SevenNet-0 (machine-learned potential) run on ordered Mg0.75Zn0.25Se in I-42m finished: volume per atom = 26.1 Å³ per atom
AM05 run on KLi2Sb in Fm-3m finished: volume per atom = 23.0 Å³ per atom
r2SCAN+D3(BJ) run on CsCl-type RuZr finished: volume per atom = 17.1 Å³ per atom [experiment: volume 17.16 Å³/atom (diffraction)]
rev-vdW-DF2+U run on Mg2Er in Fd-3m (remark: doubtful) finished: volume per atom = 25.1 Å³ per atom [experiment: Mg2Er (P63/mmc): volume 25.20 Å³/atom (diffraction)]
DFT-PBEsol run on CuPt-ordered InAlP2 in R3m, at 3 GPa finished: volume per atom = 22.0 Å³ per atom
DFT (r2SCAN) run on CsLiZnO2 in I-4m2 finished: volume per atom = 15.3 Å³ per atom
SevenNet-l3i5 (machine-learned potential) run on ordered Mg0.6Zn0.4S in I-4m2 finished: volume per atom = 21.9 Å³ per atom
vdW-DF-cx run on PtNiRu2 in P4/mmm finished: volume per atom = 13.3 Å³ per atom
hybrid DFT (HSE06) run on PdAu7 in Fm-3m finished: volume per atom = 17.2 Å³ per atom
DFT-PBEsol run on Cd2Mg3S2Te3 in R3m, -1% (0001) biaxial strain finished: volume per atom = 29.1 Å³ per atom
DFT-PBEsol run on La3YIn4O12 in Pm finished: volume per atom = 13.6 Å³ per atom
DFT (r2SCAN) run on Pb2MgSnSe4 in P2/m finished: volume per atom = 26.8 Å³ per atom